Simulation summary

r2SCAN meta-GGA run on Sm2MnTiO6 (P21/c) finished: heat of formation = -3.3 eV/atom
AFQMC on cohesion (against r2SCAN) run on NaPSr (F-43m) finished: AFQMC correction to the cohesive energy = -0.04 eV/atom
DFT (PBEsol) run on Zr2S3 (C2/m) finished: shear modulus μ = 51 GPa, Young's modulus = 127 GPa
r2SCAN+U+rVV10 run on SrCuO2 (Cmcm) finished: bulk elastic modulus = 105 GPa
r2SCAN meta-GGA run on Fe2AlB2 (Cmmm) finished: bulk elastic modulus = 231 GPa [experimental value: bulk modulus 162.4 GPa (298 K, mechanical resonance)]
r2SCAN meta-GGA run on Sr3Au8 (Immm) finished: net magnetization = 0.0 Bohr magnetons per atom
r2SCAN+rVV10 run on Ca3NP (Pm-3m), (1 1 0) slab finished: ionisation energy = 2.0 eV
r2SCAN meta-GGA run on aluminium arsenate (I-4), (1 0 0) slab finished: specific surface energy = 1.0 J m⁻²
HSE06 hybrid DFT run on KMgPO4·6H2O (P2_1) finished: calculated Eg^dir = 6.69 eV
r2SCAN meta-GGA run on Hf2Fe7 (C2/m) finished: average volume per atom = 14 Å^3/atom
r2SCAN+rVV10 run on indium(III) arsenide, (3 1 1) slab finished: specific surface energy = 0.8 J m⁻² [experimental value: InAs (F-43m): surface energy 0.43 J/m² (single crystal, (110) face, indentation)]
r2SCAN+U+rVV10 run on NiTiF6 (R-3) finished: theoretical density = 3.83 g/cc, energy above the convex hull of competing phases = -42 meV/atom
r2SCAN meta-GGA run on Cd2Fe3 (R-3m) finished: average volume per atom = 16 Å^3/atom
HSE06 hybrid DFT run on MgCrVO4 (Imma) finished: average volume per atom = 10 Å^3/atom
r2SCANh run on GeHf3O8 (I-42m) finished: net magnetization = 0.0 Bohr magnetons per atom
r2SCAN meta-GGA run on CaIn2Cl4 (Pbam) finished: average volume per atom = 31 Å^3/atom